First-principles data

According to r2SCAN+rVV10, Cr2La2O5N in P1 has a calculated band gap of 0.38 eV.
According to HSE06, NaKSO4 in Ama2 has a calculated band gap of 6.67 eV.
At the HSE06 level, Lu2PbF8 in P-1 shows a calculated band gap of 6.64 eV.
At the G0W0 with spin-orbit coupling level, HgBiF5 in P3m1 shows a calculated band gap of 3.72 eV.
According to HSE06, MgHo4S7 in Cm (remark: 4f levels left out) has a calculated band gap of 1.78 eV.
According to HSE06, MgSe in P4332 has a calculated band gap of 2.52 eV. In the lab, MgSe (zinc blende, F-43m) shows a band gap of 4.05 eV (300 K).
According to HSE06, AgHg2InS4 in Cm has a calculated band gap of 0.67 eV.
At the r2SCAN level, TmIn3 in Pm-3m (remark: 4f levels left out) shows a calculated band gap of 0.00 eV. Experiment gives it a band gap of 0 eV (metallic, no gap).
At the HSE06 level, Tl2CdF4 in I4/mmm shows a calculated band gap of 4.85 eV.
At the r2SCAN level, Zr2Nb3Re in R-3m shows a calculated band gap of 0.00 eV.
At the PBEsol level, behierite (TaBO4) shows a calculated band gap of 3.59 eV.
According to HSE06, K7As3 in R3m has a calculated band gap of 0.36 eV.
According to HSE06, Li2HgO2 in R-3 has a calculated band gap of 3.74 eV.
At the HSE06 level, TlFr4IBr4 in Cmcm shows a calculated band gap of 3.22 eV.
According to r2SCAN, PtMnY in Imma has a calculated band gap of 0.00 eV.
At the HSEsol level, Al2SbAs in P-4m2 shows a calculated band gap of 1.28 eV.
At the HSE06 level, LiKGeF6 in P312 shows a calculated band gap of 8.86 eV.
According to HSE06, Cs4Na2Tl2Pb7 in P1 has a calculated band gap of 0.72 eV.
According to r2SCAN, VBiPb2O6 in Cmc2_1 has a calculated band gap of 3.12 eV.
According to r2SCAN+rVV10, KAs2O3Cl in R3m has a calculated band gap of 4.14 eV.
At the r2SCAN+rVV10 level, SiP2O7 in P6_3/m shows a calculated band gap of 6.96 eV.
At the HSE06 level, PdIBr in Pc shows a calculated band gap of 1.08 eV.
At the HSE06 level, KLiS in P4/nmm shows a calculated band gap of 4.17 eV.
At the HSE06 level, BiPdO2Br in I4mm shows a calculated band gap of 1.73 eV.